Computed values

With RPBE, we obtain for Cu3Au-type MnZn₃ (FM state) a D(E) averaged from about 0.4 eV below to about 0.4 eV above EF of 0.555 states/eV per atom, a spin polarization ratio near the Fermi energy of -30.79 % and a maximum local spin moment of 2.926 μB. Experiment gives MnZn3 (α) an ordered moment of 2.5 μB (for Mn, neutron diffraction).
Calculations on cesium bromide (No. 194) with DFT (r2SCAN) yield an E_f of -2.06 eV atom⁻¹. In the lab, CsBr (Pm-3m) shows a formation enthalpy of -405.8 kJ/mol (298.15 K, evaluated thermochemical data).
With rev-vdW-DF2, we obtain for PbZnO₂ (No. 99) (uniaxial strain ∥ [110]: +2.4%) a strain energy Es of 4.851 meV atom⁻¹ and a σ_uniaxial (tensile > 0) of 4.016 GPa.
Calculations on θ-CuGa₂ (No. 123) with MACE-MPA-0 (machine-learned potential) yield an atomic volume of 15.8 Å³ per atom. In the lab, it shows a volume of 15.59 Å³/atom (diffraction).
Calculations on YScInN3 (Imm2) with PET-MAD-S 1.6+D3(BJ) (machine-learned potential) yield a frequency of the lowest Γ-point optical mode (negative values denote imaginary frequencies) of 131.4 cm-1.
Calculations on SiSn (No. 186) with optB88-vdW yield an atomic volume of 28.6 Å³ per atom.
With BLYP, we obtain for NbTi₃O₈ (No. 12) (-2.4% (100) biaxial strain) (remark: doubtful: the average over energy may be far from the value at the Fermi level itself, and can even change the other way) a D(E) averaged from about 0.4 eV below to about 0.4 eV above EF of 0.338 states/eV per atom.
Calculations on dinickel germanide (No. 62) with DFT (LDA) yield a D(E) averaged from about 0.4 eV below to about 0.4 eV above EF of 0.489 states/eV per atom.
With DFT (PBEsol), we obtain for Ta₃Nb₃Pb₂ (No. 25) an E_f of 0.15 eV atom⁻¹.
Calculations on MgCdTe₂ (No. 122) with DFT (PBEsol) yield a bulk modulus K of 39 GPa.
With DFT (PBEsol), we obtain for titanium disulfide (No. 164) (under biaxial strain of +3% in the (0001) plane, other dimensions fixed) (remark: doubtful) a D(E) averaged from about 0.2 eV below to about 0.2 eV above EF of 0.153 states/eV per atom.
Calculations on V₃Mn (No. 65) with DFT (PBE) yield an E_f of -0.11 eV atom⁻¹.